{"compound": "GeSi2N4", "space_group": "P21/m", "system": "+1% biaxial strain in the (100) plane", "method": "PET-OMat-S (machine-learned potential)", "energy relative to the unstrained cell [meV/atom]": 2.870, "mean in-plane stress, positive in tension [GPa]": 4.074}
{"compound": "HoB2 (holmium diboride)", "space_group": "P6/mmm, #191", "expt.": "volume = 11.85 Å³/atom (diffraction)", "method": "PBE+U", "volume [Å³ per atom]": 11.9}
{"compound": "Hf2NbTiO8", "space_group": "P-42m", "system": "-0.8% uniaxial strain along [001]", "method": "MACE-MPA-0 (machine-learned potential)", "volume [Å³ per atom]": 10.8}
{"compound": "Hf5Zr2C7", "space_group": "C2/m, #12", "system": "-3% biaxial strain parallel to (100)", "method": "MS2", "density of states within about 0.4 eV of the Fermi level [states/eV per atom]": 0.136}
{"compound": "HfNb2N3", "space_group": "P4/mmm, #123", "system": "under 6 GPa pressure", "method": "PET-OMAD-S (machine-learned potential)", "volume [Å³ per atom]": 10.6}
{"compound": "SnGe3Si2N8", "space_group": "Pm, #6", "method": "PET-MAD-S 1.6 (machine-learned potential)", "shear modulus (Hill average) [GPa]": 78.20, "Young's modulus (Hill average) [GPa]": 205.8, "Poisson's ratio (Hill average)": 0.316, "Vickers hardness (empirical estimate) [GPa]": 11.81, "longitudinal speed of sound in a polycrystal [km/s]": 7.730, "transverse speed of sound in a polycrystal [km/s]": 4.008}
{"compound": "NbMoPt6", "space_group": "P-6m2, #187", "method": "rev-vdW-DF2", "density of states within about 0.2 eV of the Fermi level [states/eV per atom]": 0.617}
{"compound": "hcp magnesium", "space_group": "P63/mmc, #194", "method": "r2SCAN", "density of states within about 0.2 eV of the Fermi level [states/eV per atom]": 0.347, "mean Fermi velocity [10⁵ m/s]": 10.16}
{"compound": "InGa2PSb2", "space_group": "I-4m2", "method": "PBEsol", "lattice constant a [Å]": 4.247, "lattice constant c [Å]": 18.20, "density [g/cm³]": 5.349, "mean distance to the nearest neighbour [Å]": 2.566}
{"compound": "WTiO4", "space_group": "I-4m2, #119", "system": "+1.5% biaxial strain parallel to (001)", "method": "LDA", "density of states within about 0.2 eV of the Fermi level [states/eV per atom]": 0.330, "energy relative to the unstrained cell [meV/atom]": 10.58, "mean in-plane stress, positive in tension [GPa]": 10.70}
{"compound": "Mg2LiPd3In2", "space_group": "P-4m2", "method": "PBE", "density [g/cm³]": 7.279, "mean distance to the nearest neighbour [Å]": 2.800, "lattice constant a [Å]": 4.609, "lattice constant c [Å]": 6.490, "mean distance from the Pd site to its 8 nearest neighbours [Å]": 2.813}
{"compound": "WMo3SSe7", "system": "2D form, biaxial strain ε∥ = -1%", "method": "WC", "hole mass (harmonic mean over directions) [m_e]": 0.570}
{"compound": "LiInW2O8 (lithium indium tungstate)", "space_group": "C2/c, #15", "system": "applied [100]–[010] shear of +1.5%", "method": "HSE06@PBE", "computed band gap [eV]": 4.90}
{"compound": "Ti3Al5", "space_group": "Pmmm", "system": "+1.5% biaxial strain in the (001) plane", "method": "r2SCAN", "density of states within about 0.2 eV of the Fermi level [states/eV per atom]": 0.535, "energy relative to the unstrained cell [meV/atom]": 4.669, "mean in-plane stress, positive in tension [GPa]": 3.240}
{"compound": "Pb3ZrTi2O9", "space_group": "P4mm", "system": "-1% biaxial strain in the (001) plane", "method": "rSCAN", "computed smallest direct gap [eV]": 2.529}
{"compound": "ScAlN2", "space_group": "R-3m", "method": "PBEsol", "lattice constant a [Å]": 3.032, "lattice constant c [Å]": 14.68, "density [g/cm³]": 4.261, "mean distance to the nearest neighbour [Å]": 2.111, "shortest distance from Al to another atom [Å]": 2.085}
{"compound": "2H-tin disulfide", "space_group": "P-3m1, #164", "method": "SevenNet-0+D3(BJ) (machine-learned potential)", "volume [Å³ per atom]": 22.7}
{"compound": "ZnSiN2", "space_group": "R3m", "system": "at 10 GPa", "method": "CHGNet 0.3.0+D3(BJ) (machine-learned potential)", "volume [Å³ per atom]": 10.0}
{"compound": "Rb2SrCaBr6", "space_group": "P21/c, #14", "method": "PBE", "remark": "doubtful", "hole mass (harmonic mean over directions) [m_e]": 1.524}
{"compound": "MgHfSi2O7", "space_group": "C2", "method": "PBE", "computed band gap [eV]": 4.90}
{"compound": "GeSi9C4", "space_group": "Cm, #8", "method": "r2SCAN", "volume [Å³ per atom]": 14.2}
{"compound": "Pb2ZrTiO6 (PZT 50/50)", "space_group": "Pmm2, #25", "method": "PBEsol", "lattice constant a [Å]": 4.012, "lattice constant b [Å]": 7.941, "lattice constant c [Å]": 4.264, "density [g/cm³]": 7.940, "mean distance to the nearest neighbour [Å]": 2.036, "shortest distance from Pb to its first shell of neighbours [Å]": 2.475}
{"compound": "In2PAs", "space_group": "P-4m2, #115", "method": "GFN1-xTB (tight binding)", "lowest optical phonon at the zone centre (negative if imaginary) [cm⁻¹]": 33.24}
{"compound": "MgZnO2", "space_group": "P3m1, #156", "expt.": "MgZnO2 (alloy, P63mc): band gap = 4.5 eV (film)", "method": "GW (G₀W₀@PBE)", "computed band gap [eV]": 3.41}
{"compound": "BaSrZr2O6", "space_group": "P4/mmm, #123", "method": "PBEsol", "energy relative to the Amm2 order [meV/atom]": 2.286}
{"compound": "HfZrGeTiO8", "space_group": "I-4, #82", "method": "PBEsol", "elastic constant C13 [GPa]": 128.3, "elastic constant C33 [GPa]": 327.8, "elastic constant C44 [GPa]": 36.90}
{"compound": "PtReS2Se2", "space_group": "P3m1, #156", "method": "MACE-MPA-0 (machine-learned potential)", "remark": "doubtful: it includes the strain energy of another functional's geometry", "energy of formation [eV per atom]": -0.03}
{"compound": "fcc nickel", "expt.": "volume = 10.94 Å³/atom (diffraction)", "method": "r2SCAN+rVV10", "volume [Å³ per atom]": 10.4}
{"compound": "SnPtS4", "space_group": "P2/m, #10", "system": "-2.25% biaxial strain parallel to (001)", "method": "PBE+D3(BJ)", "remark": "without LO-TO splitting", "top optical phonon [cm⁻¹]": 337}
{"compound": "WS2 (tungsten disulfide)", "space_group": "P63/mmc, #194", "system": "+3% biaxial strain parallel to (0001)", "expt.": "WS2 (layered van der Waals crystal, P63/mmc): band gap = 1.4 eV (300 K, ionic liquid-gated ambipolar transistor transfer curves)", "method": "LDA", "computed band gap [eV]": 0.61}
{"compound": "Pb5Si3C2", "space_group": "Cm, #8", "method": "PET-OMat-S (machine-learned potential)", "remark": "without LO-TO splitting", "top optical phonon [cm⁻¹]": 1538}
{"compound": "InGa3O6", "space_group": "R3", "system": "+1% biaxial strain in the (0001) plane", "method": "LDA", "hole mass (harmonic mean over directions) [m_e]": 1.583, "energy relative to the unstrained cell [meV/atom]": 2.586, "mean in-plane stress, positive in tension [GPa]": 4.338}